Calculated properties

Ti12CO3N2 (space group Cmm2) by r2SCAN → first-shell Ti bond distance (max.) 2.110 Å
Tl2SCl4Br2 (space group I4/mmm) by PET-OMat-S (machine-learned potential) (remark: without LO-TO splitting) → ω_max(Γ) 319 1/cm
SrMg2O3 (space group Immm), on the lattice of BaMg2O3 by PBEsol → electron effective mass 0.34 m_e
K6AsBi (space group P-6m2), +0.5% biaxial strain in the (10-10) plane by PBEsol → cell volume per atom 40.7 Å3/atom
A15 Cr3Pt by HISS → calculated band gap 0.00 eV
Mg3WO6 (space group R3) by TASK → calculated band gap 4.20 eV
Pb2ZrSnO6 (space group Pm) by LDA (remark: doubtful: it includes the strain energy of another functional's geometry) → formation enthalpy -2.26 eV/atom
Li4HF3 (space group Pm-3m), +1.5% uniaxial strain along [111] by WC → cell volume per atom 8.3 Å3/atom
Ga5N2PSb2 (space group R3m), at 2.5 GPa by PBEsol → cell volume per atom 18.8 Å3/atom
Ta2Pt2SiGe (space group Pm) by HSE06 → cell volume per atom 15.7 Å3/atom
Sc4Sb2SiP (space group P-3m1) by BEEF-vdW → cell volume per atom 22.5 Å3/atom
C8H20AsLiO4 (space group C2/c), at 6 GPa by LDA+SOC → maximum spin magnetic moment on a single atom 0.691 μ_B, magnitude of the largest atomic orbital magnetic moment 0.016 μ_B
wurtzite ZnSe, -3% uniaxial strain along [11-20] by SOGGA11 → electron effective mass 0.14 m_e [measured: unstrained ZnSe (cubic, F-43m): electron mass 0.16 m_e]
C4H10N2O4 (space group P212121), -1% biaxial strain in the (001) plane by DD-RSH-CAM → calculated minimum direct band gap 9.765 eV [measured: unstrained C4H10N2O4 (P212121): optical gap 5.1 eV (single crystal, UV-vis absorbance and diffuse reflectance edge)]
Ge3SeTe2 (space group Pmmn) by r2SCAN → cell volume per atom 25.8 Å3/atom
In3Se2S (space group P3m1), at 6 GPa by r²SCAN+D3(BJ) → cell volume per atom 24.9 Å3/atom